First-principles data

Crystal & Symmetry & Case & Method & Remark & Result & experimental value \\
\hline
rhombohedral AuCuLi$_{4}$Sb$_{2}$ & R3m & +3% (0001) biaxial strain & PBE0 & - & calculated E$_{g}$ 0.93 eV & - \\
chalcopyrite As$_{2}$BeSn & - & uniaxial [110] strain of +1%, laterally clamped & PET-OMAD-S+D3(BJ) (machine-learned potential) & without LO-TO splitting & highest-frequency Γ mode without LO–TO splitting 551 cm⁻¹ & - \\
hexagonal Be$_{2}$ClN$_{2}$Y & P-6m2 & +0.8% (0001) biaxial strain & PET-OMat-S (machine-learned potential) & - & volume 12.1 Å³ per atom & - \\
trigonal ordered MgS$_{0.25}$Se$_{0.25}$Te$_{0.5}$ & P3m1 & - & PET-OMat-S (machine-learned potential) & - & volume 29.5 Å³ per atom & - \\
trigonal Al$_{2}$Ni & P-3m1 & -2.4% strain applied along the [0001] axis & r²SCAN & - & DOS near E$_{F}$ (about ±0.2 eV) 0.377 states/eV per atom & - \\
trigonal VYZr$_{2}$ & P3m1 & - & r²SCAN & - & net magnetization 0.55 μB/atom & - \\
tetragonal Al$_{4}$CuRu & P4/mmm & at 2.5 GPa & GGA-PBEsol & - & lattice parameter a 4.235 Å; c-axis length 5.380 Å; crystal density 4.690 g cm⁻³; mean nearest-neighbor separation 2.503 Å; average nearest-neighbor distance at the 10-coordinate Ru site 2.538 Å & - \\
rhombohedral GaInS$_{3}$ & R-3 & - & PBE0@PBE & - & calculated E$_{g}$ 1.70 eV & GaInS3 (P61): band gap 2.73 eV (imaging spectroscopic ellipsometry) \\